[GGA-PBEsol] MgSe (space group No. 8): volume per atom = 26.2 Å3/atom
[rMS-RPBEl] 2H-ZnSe, +1% [11-20] uniaxial strain: volume per atom = 23.5 Å3/atom [lab value: unstrained ZnSe (P63mc): volume = 22.39 Å³/atom (diffraction)]
[GGA-PBEsol] NiPtAl2 (space group No. 123): E_f = -0.79 eV per atom
[rVV10] MoSeTe (space group No. 186): bulk modulus K = 46 GPa